{"formula": "tetragonal BaTaNO₂", "sg": "P4mm, tetragonal", "xc": "RPA@r²SCAN", "formation energy [eV/atom]": -2.6}
{"formula": "ScNb2Al", "sg": "P4/mmm", "xc": "PET-OMat-S (machine-learned potential)", "shear modulus (Hill average) [GPa]": 28.25, "Young's modulus (Hill average) [GPa]": 78.38, "elastic constant C11 [GPa]": 131.4, "elastic constant C12 [GPa]": 130.2, "elastic constant C13 [GPa]": 89.52, "elastic constant C33 [GPa]": 159.5}
{"formula": "orthorhombic yttrium scandium germanide (YScGe₂)", "sg": "Amm2, orthorhombic", "xc": "r²SCAN", "volume [Å³/atom]": 21}
{"formula": "orthorhombic Fr₂CuAgTiTe₄", "sg": "C222, orthorhombic", "xc": "HSE", "calculated band gap [eV]": 1.7}
{"formula": "orthorhombic scandium indium aluminum nitride (Sc₃In₂AlN₆)", "sg": "Amm2, orthorhombic", "xc": "r²SCAN", "volume [Å³/atom]": 11}
{"formula": "trigonal copper chromium oxide (Cu₂CrO₂)", "sg": "P-3m1, trigonal", "xc": "HSE", "remark": "not the ground state", "magnetic moment [μB/atom]": 0.6}
{"formula": "monoclinic NiGe₃Se₂Te₂", "sg": "Cm, monoclinic", "xc": "DFT-LDA", "density of states within about 0.2 eV of the Fermi level [states/eV per atom]": 0.514}
{"formula": "D019 MoRh3", "sg": "P63/mmc", "xc": "HSE", "density of states within about 0.2 eV of the Fermi level [states/eV per atom]": 0.622}
{"formula": "cubic tantalum nitride (TaN)", "sg": "Pm-3m, cubic", "xc": "mBEEF", "volume [Å³/atom]": 12, "expt.": "TaN (P6/mmm): volume 11.31 Å³/atom (diffraction)"}
{"formula": "trigonal cesium potassium chloride (CsK₂Cl₃)", "sg": "P-3m1, trigonal", "xc": "r²SCAN+SOC", "calculated band gap [eV]": 5.5}
{"formula": "cubic cobalt aluminum silicide (Co₂AlSi)", "sg": "Fm-3m, cubic", "case": "-0.8% isotropic strain within the (110) plane", "xc": "r²SCAN", "magnetic moment [μB/atom]": 0.3}
{"formula": "tetragonal Rb₂Ca₂SbBi", "sg": "P4mm, tetragonal", "xc": "HSE", "calculated band gap [eV]": 1.7}
{"formula": "rock-salt BaTe", "sg": "Fm-3m", "xc": "r²SCAN", "volume [Å³/atom]": 44, "expt.": "volume 42.62 Å³/atom (diffraction)"}
{"formula": "tetragonal Ba₂ZrGeO₆", "sg": "P4/mmm, tetragonal", "xc": "GGA-PBEsol", "volume [Å³/atom]": 13}
{"formula": "LuHBrI", "sg": "P63mc", "xc": "rVV10", "elastic constant C13 [GPa]": 9.67, "elastic constant C33 [GPa]": 38.11, "elastic constant C44 [GPa]": 7.32, "Poisson's ratio (Hill average)": 0.268}
{"formula": "trigonal ordered Cd₀.₂Zn₀.₈Te", "sg": "P3m1, trigonal", "xc": "MACE-MPA-0 (machine-learned potential)", "lowest optical phonon at the zone centre (negative if imaginary) [cm⁻¹]": 14.80}